Yb7Au3 (P63mc): theory against experiment

### Lattice constant a
| source | value | notes |
|---|---|---|
| r2SCAN | 10.13 Å | calculated |
| experiment | 10.372 Å | diffraction |

### Lattice constant c
| source | value | notes |
|---|---|---|
| r2SCAN | 6.39 Å | calculated |
| experiment | 6.514 Å | diffraction |

### Volume
| source | value | notes |
|---|---|---|
| r2SCAN | 28.43 Å³/atom | calculated |
| PBE | 29.28 Å³/atom | calculated |
| experiment | 30.34 Å³/atom | diffraction |